Calculated properties

compound; symmetry; case; theory; remark; result; experimental value
Be2PAt; I-42d; -; PET-MAD-S 1.6+D3(BJ) (machine-learned potential); -; bulk modulus 55 GPa; -
Ga2B4As3Bi3; P3m1; -; MACE-MPA-0 (machine-learned potential); without LO-TO splitting; top optical phonon 463 cm⁻¹; -
CaTlSbBr6; #149; -; PBEsol; -; calculated band gap 2.48 eV; -
CsAgBr2; #129; -; PBEsol; -; volume 34.1 Å³ per atom; CsAgBr2 (Cmcm): volume = 33.86 Å³/atom (diffraction)
Ti6HfNb2In3; #65; -; HISS; -; calculated band gap 0.00 eV; -
K2SeS; P63mc; +4.5% biaxial strain in the (0001) plane, other dimensions held; PBEsol; -; "energy relative to the unstrained cell 19.14 meV/atom; mean in-plane stress, positive in tension 1.966 GPa"; -
Sc3N2S; Immm; -; r2SCAN; -; "density 4.014 g/cm³; mean distance to the nearest neighbour 2.245 Å; lattice constant a 3.285 Å; lattice constant b 4.859 Å; lattice constant c 10.10 Å; mean distance from the N site to its 6 nearest neighbours 2.322 Å"; -
LaYS2; #123; -; HISS; without LO-TO splitting; top optical phonon 309 cm⁻¹; -
Cd4S3Se; #139; uniaxial strain ε = -1% along [100]; MACE-MPA-0 (machine-learned potential); -; lowest optical phonon at the zone centre (negative if imaginary) 43.03 cm⁻¹; -
Pd3CuAu2In6; #148; -; HSE06; -; energy of formation -0.38 eV per atom; -
MgTiIrZn; #216; -; SevenNet-0 (machine-learned potential); -; volume 15.6 Å³ per atom; -
Sr2Ca2Cd2As2SbP; #8; -; vdW-DF-cx; -; mean electron mass 0.12 electron masses; -